As measured, unstrained LaScO3 (Pnma) has a band gap of 6.0 eV (onset of optical conductivity). At the HSEsol level, lanthanum scandate (LaScO$_3$) (space group P3m1) (on the lattice of LaLuO3) shows a theoretical E$_g$^dir of 5.078 eV.